First-principles data

Task: estimate the r²SCAN result for ZnSiAsP (I2₁2₁2₁).
Answer: bandgap temperature coefficient dE_g/dT at 300 K -0.27 meV/K, zero-point renormalization of the band gap -57 meV, band-gap renormalisation ΔEg at T = 300 K -110 meV, Eg(300 K) − Eg(0 K) -53 meV and mean ε∞ 10.20

Task: estimate the r²SCAN result for rock-salt PbSe.
Answer: fixed-lattice el-ph contribution to dE_g/dT at 300 K 0.02 meV/K, electron-phonon zero-point renormalization of the band gap (fixed lattice) -20 meV and electron-phonon renormalization of the band gap at 300 K (fixed lattice) -12 meV

Task: estimate the r²SCAN result for PdSrF₄ (I4/mcm) (remark: By 300 K the gap moves by over half of itself, which is too much for a theory of second order).
Answer: fixed-lattice el-ph contribution to dE_g/dT at 300 K -2.16 meV/K, electron-phonon zero-point renormalization of the band gap (fixed lattice) -847 meV and electron-phonon renormalization of the band gap at 300 K (fixed lattice) -1212 meV

Q: What does r²SCAN give for RhPSe (P213)?
A: The implicit (volume expansion) part of the temperature derivative of the energy gap at 300 K is -0.08 meV/K, the implicit (lattice dilation) part of the zero-point bandgap correction is -17 meV and the lattice-expansion term of the band-gap renormalisation at 300 K is -31 meV.

Task: estimate the r²SCAN result for Ga₂Te₅ (I4/m).
Answer: implicit (volume expansion) part of the temperature derivative of the energy gap at 300 K 0.11 meV/K, implicit (lattice dilation) part of the zero-point bandgap correction 8 meV and lattice-expansion term of the band-gap renormalisation at 300 K 35 meV

Task: estimate the r²SCAN result for Sr₃SiO (Pnma).
Answer: fixed-lattice el-ph contribution to dE_g/dT at 300 K 0.05 meV/K, electron-phonon zero-point renormalization of the band gap (fixed lattice) -35 meV and electron-phonon renormalization of the band gap at 300 K (fixed lattice) -15 meV

Task: estimate the r²SCAN result for Zn₂CaAs₂ (P-3m1).
Answer: fixed-lattice el-ph contribution to dE_g/dT at 300 K -0.12 meV/K, electron-phonon zero-point renormalization of the band gap (fixed lattice) -34 meV and electron-phonon renormalization of the band gap at 300 K (fixed lattice) -59 meV

Q: What does r²SCAN give for skutterudite IrSb₃?
A: The bandgap temperature coefficient dE_g/dT at 300 K is -0.26 meV/K, the zero-point renormalization of the band gap is -34 meV, the band-gap renormalisation ΔEg at T = 300 K is -90 meV, the Eg(300 K) − Eg(0 K) is -56 meV and the mean ε∞ is 19.50.

Task: estimate the r²SCAN result for α-AlF3 (R-3c).
Answer: fixed-lattice el-ph contribution to dE_g/dT at 300 K -1.05 meV/K, electron-phonon zero-point renormalization of the band gap (fixed lattice) -967 meV and electron-phonon renormalization of the band gap at 300 K (fixed lattice) -1124 meV

Task: estimate the r²SCAN result for ordered Ga₀.₇₅Al₀.₂₅P (P-43m).
Answer: fixed-lattice el-ph contribution to dE_g/dT at 300 K -0.32 meV/K, electron-phonon zero-point renormalization of the band gap (fixed lattice) -75 meV and electron-phonon renormalization of the band gap at 300 K (fixed lattice) -135 meV

Task: estimate the r²SCAN result for InAlSb2 (I-42d).
Answer: implicit (volume expansion) part of the temperature derivative of the energy gap at 300 K -0.09 meV/K, implicit (lattice dilation) part of the zero-point bandgap correction -24 meV and lattice-expansion term of the band-gap renormalisation at 300 K -37 meV

Q: What does r²SCAN give for Hf₃CeO₈ (P-1)?
A: The fixed-lattice el-ph contribution to dE_g/dT at 300 K is -0.44 meV/K, the electron-phonon zero-point renormalization of the band gap (fixed lattice) is -1021 meV and the electron-phonon renormalization of the band gap at 300 K (fixed lattice) is -1087 meV.

Q: What does r²SCAN give for ordered AlSb₀.₇₅As₀.₂₅ (P-43m)?
A: The bandgap temperature coefficient dE_g/dT at 300 K is -0.35 meV/K, the zero-point renormalization of the band gap is -58 meV, the band-gap renormalisation ΔEg at T = 300 K is -132 meV, the Eg(300 K) − Eg(0 K) is -74 meV and the mean ε∞ is 9.80.

Task: estimate the r²SCAN result for hexagonal GaInO₃.
Answer: bandgap temperature coefficient dE_g/dT at 300 K -0.79 meV/K, zero-point renormalization of the band gap -436 meV, band-gap renormalisation ΔEg at T = 300 K -557 meV, Eg(300 K) − Eg(0 K) -121 meV and mean ε∞ 4.10

Task: estimate the r²SCAN result for ZnTe.
Answer: implicit (volume expansion) part of the temperature derivative of the energy gap at 300 K -0.13 meV/K, implicit (lattice dilation) part of the zero-point bandgap correction -20 meV and lattice-expansion term of the band-gap renormalisation at 300 K -45 meV

Task: estimate the r²SCAN result for ordered CuIn₀.₅Ga₀.₅S₂ (I-4).
Answer: bandgap temperature coefficient dE_g/dT at 300 K -0.25 meV/K, zero-point renormalization of the band gap -79 meV, band-gap renormalisation ΔEg at T = 300 K -118 meV, Eg(300 K) − Eg(0 K) -39 meV and mean ε∞ 7.90

Q: What does r²SCAN give for FeSi2 (Cmce)?
A: The fixed-lattice el-ph contribution to dE_g/dT at 300 K is -0.30 meV/K, the electron-phonon zero-point renormalization of the band gap (fixed lattice) is -105 meV and the electron-phonon renormalization of the band gap at 300 K (fixed lattice) is -153 meV.

Q: What does r²SCAN give for Zn2SeS (P-4m2)?
A: The fixed-lattice el-ph contribution to dE_g/dT at 300 K is -0.38 meV/K, the electron-phonon zero-point renormalization of the band gap (fixed lattice) is -78 meV and the electron-phonon renormalization of the band gap at 300 K (fixed lattice) is -156 meV.

Task: estimate the r²SCAN result for ordered Ga₀.₅Al₀.₅P (R3m).
Answer: fixed-lattice el-ph contribution to dE_g/dT at 300 K -0.34 meV/K, electron-phonon zero-point renormalization of the band gap (fixed lattice) -83 meV and electron-phonon renormalization of the band gap at 300 K (fixed lattice) -149 meV

Q: What does r²SCAN give for arsenopyrite-type RhP₂?
A: The fixed-lattice el-ph contribution to dE_g/dT at 300 K is -0.32 meV/K, the electron-phonon zero-point renormalization of the band gap (fixed lattice) is -77 meV and the electron-phonon renormalization of the band gap at 300 K (fixed lattice) is -135 meV.

Q: What does r²SCAN give for double perovskite ScSr₂SbO₆ (P2₁/c)?
A: The implicit (volume expansion) part of the temperature derivative of the energy gap at 300 K is -0.29 meV/K, the implicit (lattice dilation) part of the zero-point bandgap correction is -70 meV and the lattice-expansion term of the band-gap renormalisation at 300 K is -126 meV.

Task: estimate the r²SCAN result for rhombohedral Al₄C₃.
Answer: fixed-lattice el-ph contribution to dE_g/dT at 300 K -0.37 meV/K, electron-phonon zero-point renormalization of the band gap (fixed lattice) -247 meV and electron-phonon renormalization of the band gap at 300 K (fixed lattice) -303 meV

Task: estimate the r²SCAN result for 2H-ZnSe.
Answer: bandgap temperature coefficient dE_g/dT at 300 K -0.48 meV/K, zero-point renormalization of the band gap -79 meV, band-gap renormalisation ΔEg at T = 300 K -182 meV, Eg(300 K) − Eg(0 K) -103 meV and mean ε∞ 6.30
In the lab, ZnSe (F-43m) shows an electronic permittivity of 5.9.

Task: estimate the r²SCAN result for ordered GaSb₀.₁₂₅As₀.₈₇₅ (F-43m).
Answer: implicit (volume expansion) part of the temperature derivative of the energy gap at 300 K -0.11 meV/K, implicit (lattice dilation) part of the zero-point bandgap correction -24 meV and lattice-expansion term of the band-gap renormalisation at 300 K -43 meV

Task: estimate the r²SCAN result for GeSiO4 (P3121).
Answer: fixed-lattice el-ph contribution to dE_g/dT at 300 K -1.09 meV/K, electron-phonon zero-point renormalization of the band gap (fixed lattice) -689 meV and electron-phonon renormalization of the band gap at 300 K (fixed lattice) -888 meV

Task: estimate the r²SCAN result for cubic Hf₃N₄ (I-43d).
Answer: bandgap temperature coefficient dE_g/dT at 300 K 0.00 meV/K, zero-point renormalization of the band gap -106 meV, band-gap renormalisation ΔEg at T = 300 K -97 meV, Eg(300 K) − Eg(0 K) 9 meV and mean ε∞ 10.10

Q: What does r²SCAN give for ordered Hf₀.₈₇₅Ti₀.₁₂₅O₂ (P1)?
A: The fixed-lattice el-ph contribution to dE_g/dT at 300 K is -0.61 meV/K, the electron-phonon zero-point renormalization of the band gap (fixed lattice) is -846 meV and the electron-phonon renormalization of the band gap at 300 K (fixed lattice) is -965 meV.

Q: What does r²SCAN give for AgAsS₂ (R-3)?
A: The implicit (volume expansion) part of the temperature derivative of the energy gap at 300 K is 0.14 meV/K, the implicit (lattice dilation) part of the zero-point bandgap correction is 17 meV and the lattice-expansion term of the band-gap renormalisation at 300 K is 51 meV.

Task: estimate the r²SCAN result for ordered CuGaTe₁.₅Se₀.₅ (C2).
Answer: fixed-lattice el-ph contribution to dE_g/dT at 300 K -0.13 meV/K, electron-phonon zero-point renormalization of the band gap (fixed lattice) -18 meV and electron-phonon renormalization of the band gap at 300 K (fixed lattice) -47 meV

Task: estimate the r²SCAN result for Hf₂MgO₅ (Cmcm).
Answer: fixed-lattice el-ph contribution to dE_g/dT at 300 K -0.88 meV/K, electron-phonon zero-point renormalization of the band gap (fixed lattice) -516 meV and electron-phonon renormalization of the band gap at 300 K (fixed lattice) -662 meV

Task: estimate the r²SCAN result for MgCa₂BaSi₂O₈ (P-3).
Answer: fixed-lattice el-ph contribution to dE_g/dT at 300 K -1.24 meV/K, electron-phonon zero-point renormalization of the band gap (fixed lattice) -699 meV and electron-phonon renormalization of the band gap at 300 K (fixed lattice) -913 meV

Task: estimate the r²SCAN result for θ-Al₂O₃ (C2/m).
Answer: bandgap temperature coefficient dE_g/dT at 300 K -0.68 meV/K, zero-point renormalization of the band gap -782 meV, band-gap renormalisation ΔEg at T = 300 K -869 meV, Eg(300 K) − Eg(0 K) -87 meV and mean ε∞ 3.00
Experimentally, Al2O3 (phase not stated) has an electronic permittivity of 3.1.